DFT results

TiGeF6 (P-1) by HSE06 -> calculated E_gap 4.76 eV
HfV₂O₇ (C2, No. 5) by r2SCAN -> calculated E_gap 3.28 eV
Be₁₁NiSe₁₂ (Fdd2, No. 43) by HSEsol -> calculated E_gap 1.02 eV
Mo4Cr4Mn4Si23 (C2) by HSE06 -> calculated E_gap 0.90 eV
wolframite-type NiMoO4 (P2/c) by HSE06 -> calculated E_gap 3.46 eV; vs experiment: band gap 1.7 eV (polycrystal, 295 K, optical reflectance edge)
In3AsSe3 (Cm) by HSEsol -> calculated E_gap 0.84 eV
ZnBe₃Te₄ (P6₃mc, No. 186) by HSE06 with spin-orbit coupling -> calculated E_gap 2.17 eV
Ba2V2Te2O11 (P21/m) by HSE06 -> calculated E_gap 4.58 eV
ordered GaSe₀.₂₅S₀.₇₅ (P3̄m1, No. 164) by HSE06 -> calculated E_gap 2.77 eV
ordered ZnTe₀.₈Se₀.₂ (P3m1, No. 156) by DD-RSH-CAM with spin-orbit coupling -> calculated E_gap 1.65 eV
NiZnAs (F4̄3m, No. 216) by r2SCAN -> calculated E_gap 0.00 eV
Ga₅IrSi₃O₁₅ (P1̄, No. 2) by HSE06 -> calculated E_gap 3.31 eV
HgBe₂Te₃ (I4̄m2, No. 119) by r2SCAN -> calculated E_gap 1.49 eV
Si (C2/m, No. 12) by HSE06 -> calculated E_gap 0.44 eV; vs experiment: Si (α): band gap 1.1 eV
Mg₃VS₄ (P3̄m1, No. 164) by r2SCAN+rVV10 -> calculated E_gap 1.25 eV
Hg₉O₂F₁₄ (P3̄, No. 147) by r2SCAN+rVV10 -> calculated E_gap 0.86 eV